HSE06 gives wurtz-stannite CdAg2GeS4 a calculated least direct gap of 1.79 eV. Experimentally, CdAg2GeS4 (Pna21) has a band gap of 2.32 eV (UV/vis/NIR diffuse reflectance).
r2SCAN predicts that a (100) slab of ordered Mg0.4Cd0.6Te0.2S0.8 [I-4m2] has a surface energy of 0.46 J/m2.
r2SCAN+rVV10 predicts that a (010) slab of wurtzite-derived zinc antimony nitride [Cmc2_1] has a surface energy of 1.54 J/m2.
HSE06 predicts that BaMo(PO4)2 [C2/m] has a largest atomic moment of 1.06 μB, a magnetisation of 0.00 T and a lead of parallel spins over the best other order of -7 meV per magnetic atom. In experiments on it, the ordered moment is 1.42 μB (for Mo, with a calculated covalent form factor, at 1.5 K, by neutron diffraction, on a powder).
r2SCAN predicts that PdCaF4 [I4/mcm] has a formation energy of -2.77 eV/atom.
HSE06 gives orthorhombic ZnSnN2 [Pna21] a calculated least direct gap of 1.34 eV and a calculated band gap with spin-orbit coupling of 1.34 eV.
r2SCAN predicts that raspite (PbWO4) [P21/c] has a bulk modulus of 58 GPa. In experiments on PbWO4 (scheelite type, I41/a), the bulk modulus is 64 GPa (298 K, K' fixed at 4).
r2SCAN predicts that YSb3Te6 [P2_1/m] has a density of 5.85 g/cm³, an energy above competing phases of 32 meV/atom and a cohesive energy of 3.02 eV/atom.
r2SCAN+rVV10 gives GeNbSe6 [P-1] a formation energy of -0.42 eV/atom.
r2SCAN predicts that Al7IrW12O48 [P1] has a bulk modulus of 48 GPa.
RPBE gives a (111) slab of Cu6CaO8 [Fm-3m] an adsorption energy of H by RPBE of -1.61 eV, an adsorption energy of S by RPBE of -1.82 eV and an adsorption energy of H less that of S by RPBE of 0.22 eV.
r2SCAN gives ScRhSb [Pnma] a formation energy of -0.99 eV/atom.